Calculated properties

When AgHg2InS4 (I-42m, tetragonal) is calculated with HSE12s, the calculated smallest direct gap is 1.012 eV. When Cd3Zn2Se3STe (Cm, monoclinic) (uniaxial strain ∥ [010]: +1%) is calculated with LDA, the calculated smallest direct gap is 0.213 eV. When Mg2VN3 (C2/c, monoclinic) is calculated with HSE06, the calculated smallest direct gap is 1.804 eV. When Rb2MgZnSTe2 (Cm, monoclinic) is calculated with HSE06, the calculated smallest direct gap is 2.977 eV. We ran WC on GeSiC2 (P-4m2) (-1.2% biaxial strain in the (001) plane) and found that its calculated smallest direct gap is 1.834 eV. When Al5P4As (I-4m2, tetragonal) is calculated with LDA, the calculated smallest direct gap is 1.524 eV. When Ga4AlP4As (I-4m2, tetragonal) is calculated with PBEsol, the calculated smallest direct gap is 1.321 eV. When AlBNAs (R3m, rhombohedral) is calculated with LMBJ, the calculated smallest direct gap is 1.510 eV. When InPS4 (I222, orthorhombic) is calculated with evGW0@r²SCAN, the calculated smallest direct gap is 4.119 eV. Experiment gives InPS4 (I-4) a band gap of 3.44 eV. We ran evGW@r²SCAN on AgHfVO5 (C2/c) and found that its calculated smallest direct gap is 5.214 eV. We ran rVV10 on H3F2 (P1) (at 6 GPa) and found that its calculated smallest direct gap is 8.257 eV. When AlBNP (P3m1, trigonal) (at 10 GPa) is calculated with mBJ, the calculated smallest direct gap is 2.512 eV. When rubidium niobate (R3m, rhombohedral) is calculated with HSE06, the calculated smallest direct gap is 5.111 eV. We ran BLYP on cubic tin telluride and found that its calculated smallest direct gap is 0.397 eV. As measured, it has a band gap of 0.18 eV (NaCl type, 300 K). We ran optB88-vdW on MgAgCl3 (P-31m, trigonal) ((11-20)-plane biaxial strain: +1.2%) and found that its calculated smallest direct gap is 3.125 eV. When sodium dihydrogen phosphide (Imm2, orthorhombic) is calculated with evGW0@r²SCAN, the calculated smallest direct gap is 4.241 eV.